Computed values

When SbF3 (P63, no. 173) is calculated with r2SCAN+D3, the atomic volume is 17.1 Å^3/atom. Experiment gives SbF3 (Ama2) a volume of 16.76 Å³/atom (diffraction). When Hg2PuF8 (C2) is calculated with r2SCAN meta-GGA, the atomic volume is 15.0 Å^3/atom. When AgHgSbSe2S (Cmc21, no. 36) is calculated with r2SCAN+rVV10, the atomic volume is 25.9 Å^3/atom. We ran r2SCAN+rVV10 on RbAlSi (P63/mmc, no. 194) and found that its atomic volume is 30.0 Å^3/atom.